Computed values

crystal, space group, system, method, remark, result, lab value
Cd2ZnSeTe2, P3m1, +1.6% biaxial strain in the (10-10) plane, DFT (PBEsol), -, c 21.98 Å; density 5.659 g/cc; avg. NN distance r_NN 2.656 Å; minimum first-shell distance around Cd 2.645 Å; longest center-to-vertex distance in the Cd coordination polyhedron 2.835 Å; out-of-plane strain ε_⊥ for the (10-10) orientation -1.628 %, -
GaAl2PAs2, I-4m2, -, GFN1-xTB (tight binding), -, lowest Γ-point phonon frequency excluding acoustic modes (imaginary reported as negative) 64.59 cm⁻¹, -
alpha-PbO2-type GeO2, -, -, DFT (PBEsol), without LO-TO splitting, highest optical phonon frequency at Γ 784 cm⁻¹, "GeO2 (rutile-type, P42/mnm): highest zone-centre phonon 873 cm⁻¹ (300 K, micro-Raman spectroscopy)"
shandite-type Co3Sn2S2, -, "biaxial ε_∥ = -3%, (11-20) plane", DFT-LDA, -, average DOS within approximately ±0.2 eV of the Fermi level 0.635 states/eV per atom; DOS spin polarization near E_F 4.92 %; highest spin moment of any atom 0.184 μ_B; energy relative to the unstrained structure 21.13 meV/atom; ⟨σ_∥⟩ (tension positive) -7.896 GPa, "unstrained Co3Sn2S2 (rhombohedral shandite, R-3m): ordered moment 0.3 μB (for Co, earlier transport measurements as cited)"
chalcopyrite AgInSe2, -, "biaxial ε_∥ = -1%, (001) plane", DFT-LDA, -, lowest Γ-point phonon frequency excluding acoustic modes (imaginary reported as negative) 27.25 cm⁻¹, -
In6AlAs7, I-4m2, [110] axis strained uniaxially by -1.5%, DFT (PBEsol), -, energy relative to the unstrained structure 0.932 meV/atom; stress along the uniaxial loading direction (positive for tension) -0.724 GPa, -
ScAlN2, R-3m, -, PET-MAD-S 1.6+D3(BJ) (machine-learned potential), -, E_form -1.88 eV atom⁻¹, -
ZrSi3C2Ge2, Pm, -, DFT (PBEsol), -, average DOS within approximately ±0.2 eV of the Fermi level 0.173 states/eV per atom, -
3C-SiC, F-43m, +1.5% shear strain between [001] and [110], HSE06@PBE, -, calculated band gap 2.21 eV, "unstrained SiC (3C, F-43m): band gap 2.4 eV (indirect, low temperature)"
CdI2-type MgI2, -, "(0001) biaxial strain, ε_∥ = +2.4%, ε_⊥ = 0", vdW-DF2, -, lowest Γ-point phonon frequency excluding acoustic modes (imaginary reported as negative) 61.47 cm⁻¹, -
SnSi5, Imm2, "biaxial ε_∥ = -3%, (001) plane", DFT (PBEsol), without LO-TO splitting, highest optical phonon frequency at Γ 516 cm⁻¹, -
Lu4HfO4Se4, C2/m, -, DFT (PBE), -, mean atomic volume 18.7 Å³/atom, -
α-Si3N4, P31c, -, DFT (PBEsol), -, mean atomic volume 10.5 Å³/atom, volume 10.49 Å³/atom (diffraction)
CrAsS4, -, "two-dimensional crystal, in-plane strain: +0.75%, biaxial", LDA+U, not the ground state, net magnetization 0.50 μB/atom, -
BeMnAsCl, Cm, -, rev-vdW-DF2, -, E_form -0.40 eV atom⁻¹, -
ZrTi2VO8, Cm, -, r2SCAN meta-GGA, -, net magnetization 0.08 μB/atom, -